Calculations on AuS (gold monosulfide) in C2/m, #12 with r2SCAN meta-GGA yield a formation enthalpy of -0.13 eV per atom.
Calculations on gadolinium titanate pyrochlore with r2SCAN+U yield a formation enthalpy of -3.62 eV per atom. Experimentally, it has a formation enthalpy of -3823 kJ/mol, or -3.602 eV/atom (high-temperature oxide melt solution calorimetry).
Calculations on TiNbS in P4/nmm, #129 with rev-vdW-DF2 yield a formation enthalpy of -0.97 eV per atom.
Calculations on NaCl-type iron mononitride with r2SCAN meta-GGA yield a formation enthalpy of 0.08 eV per atom.
Calculations on RhTa5O14 in P2/c, #13 with r2SCAN+rVV10 yield a formation enthalpy of -2.81 eV per atom.
Calculations on MgHg2 in P6222, #180 with r2SCAN meta-GGA yield a formation enthalpy of -0.13 eV per atom. When MgHg2 (I4/mmm) is measured, the formation enthalpy is -60.5 kJ/mol, or -0.209 eV/atom (298 K, Knudsen effusion mass spectrometry).
With r2SCAN meta-GGA, we obtain for V5MoGeSi in Pmm2, #25 a formation enthalpy of -0.45 eV per atom.
With r2SCAN meta-GGA, we obtain for Sc3Re2GeB2 in Fmm2, #42 a formation enthalpy of -0.55 eV per atom.
Calculations on ordered Rb0.75K0.25AuZn in P-3m1, #164 with r2SCAN meta-GGA yield a formation enthalpy of -0.24 eV per atom.
Calculations on DyGaSn in Cmcm, #63 with r2SCAN meta-GGA yield a formation enthalpy of -0.57 eV per atom.
With r2SCAN meta-GGA, we obtain for Y9HgTaMo5O32 in P2 a formation enthalpy of -3.03 eV per atom.
Calculations on CrVO2ClF in I4/m, #87 with r2SCAN+U yield a formation enthalpy of -2.36 eV per atom.